Simulation summary

| Formula | Symmetry | System | Method | Remark | Average volume per atom [Å3/atom] | experimental value |
|---|---|---|---|---|---|---|
| Ni₈AuInSn₂ | P3m1 | P = 8 GPa | SevenNet-l3i5 (machine-learned potential) | - | 13.2 | - |
| PdPt3Se8 | R-3 | - | r2SCAN | - | 19.8 | - |
| CoPt₂Cu | P4/mmm | - | EAM (force field) | - | 12.9 | - |
| V3Nb3Ge2Si | P-62m | at 10 GPa | CHGNet 0.3.0 (machine-learned potential) | - | 14.6 | - |
| Sc6Co3AsP2 | C2 | at 10 GPa | PBEsol | - | 15.1 | - |
| Ti₂Ta₅ | I4/mmm | -2.4% equibiaxial strain in (100) | EAM (force field) | - | 17.6 | - |
| Ca2LaInS4 | P2/m | - | PBEsol | - | 24.6 | - |
| orthorhombic AgCNS | - | +3% equibiaxial strain in (001) | r2SCAN | - | 20.4 | unstrained AgCNS (Pnnm): volume 20.16 Å³/atom (diffraction) |
| Mn₂Fe₃Pt₃ | R3m | - | PBEsol | doubtful: the run may have ended in a false, metastable or unconverged electronic or spin state | 13.4 | - |
| ScVB2O6 | R-3 | - | HSE06 | - | 9.5 | - |
| CH₅NO₂ | Pc | P = 1 GPa | r²SCAN+D4 | - | 8.0 | - |
| DyRbSe2 | R-3m | - | MACE-MPA-0 (machine-learned potential) | - | 31.4 | - |
| Ta₃Rh₅ | Cmmm | - | PBEsol | - | 15.0 | - |
| Pb5S2SeTe2 | I4mm | at 1.5 GPa | PET-MAD-S 1.6 (machine-learned potential) | - | 30.0 | - |
| CoRuP₂ | P2₁/m | +1% [010] uniaxial strain | r2SCAN | - | 12.6 | - |
| CuAlS2 | R3m | - | AM05 | - | 18.5 | CuAlS2 (I-42d): volume 18.57 Å³/atom (diffraction) |